Simulation summary

Formula & Symmetry & System & Theory & Bulk modulus [GPa] & measured \\
\hline
tetragonal VTi$_2$CN$_2$ & I4/mmm & - & DFT (r2SCAN) & 297 & - \\
cubic Li & Im$\bar{3}$m & - & PET-OMAD-S (machine-learned potential) & 13 & bulk modulus = 11.1 GPa (293 K) \\
hexagonal close-packed Na & - & - & DFT (PBEsol) & 9 & Na (Im-3m): bulk modulus = 6.4 GPa (298 K) \\
body-centered cubic Ba & - & - & DFT-LDA & 10 & bulk modulus = 10.3 GPa (bcc) \\
Nb & - & - & DFT (PBEsol) & 183 & bulk modulus = 171.8 GPa (bcc, single crystal) \\
tetragonal Ru$_3$Nb$_2$Ti & P4/mmm & - & PET-OMAD-S (machine-learned potential) & 230 & - \\
tetragonal NbTaC$_2$ & P4/mmm & - & DFT (PBEsol) & 334 & - \\
tetragonal CdK$_2$Cl$_4$ & I4/mmm & - & DFT (PBEsol) & 23 & - \\
tetragonal Cu$_2$CoTi & P4mm & - & PET-OMat-S (machine-learned potential) & 148 & - \\
ZnO & - & at 8 GPa & DFT (PBEsol) & 182 & ZnO (wurtzite, P63mc): bulk modulus = 142.6 GPa (x-ray diffraction under pressure) \\
cubic Ir$_2$Sb & Fm$\bar{3}$m & - & DFT (PBE) & 198 & - \\
rhombohedral TiHfC & R3m & - & PET-OMAD-S (machine-learned potential) & 128 & - \\
NaCl-type ScSb & - & - & MACE-MPA-0 (machine-learned potential) & 66 & bulk modulus = 58 GPa (powder, synchrotron X-ray diffraction under pressure) \\
ZrHfC & R3m & - & SevenNet-l3i5 (machine-learned potential) & 120 & - \\
cubic BAs & - & - & DFT (PBEsol) & 141 & bulk modulus = 148 GPa (cubic) \\
rock-salt RbBr & Fm-3m & at 3 GPa & PET-OMAD-S (machine-learned potential) & 28 & RbBr (Fm-3m) at ambient pressure: bulk modulus = 13.7 GPa (295 K, average of room-temperature measurements in Landolt-Börnstein) \\
B4 MgS & - & - & DFT (PBEsol) & 58 & MgS (Fm-3m): bulk modulus = 78.9 GPa (powder, high-pressure equation of state) \\
Au & - & - & DFT (PBEsol) & 178 & bulk modulus = 167 GPa (fcc, 298 K) \\
cubic Si$_7$Ge & P$\bar{4}$3m & - & DFT (PBEsol) & 91 & - \\
B2 PdBe & - & - & DFT (PBE) & 176 & - \\
tetragonal MoH$_2$ & I4/mmm & on the lattice of TiH2 & DFT (PBEsol) & 224 & - \\
hexagonal VTaC$_2$ & P$\bar{6}$m2 & - & DFT (PBEsol) & 259 & - \\
Sr & Fm-3m & - & DFT (PBEsol) & 12 & bulk modulus = 12.1 GPa \\
defect chalcopyrite Ga$_2$CdTe$_4$ & - & - & DFT (PBEsol) & 31 & - \\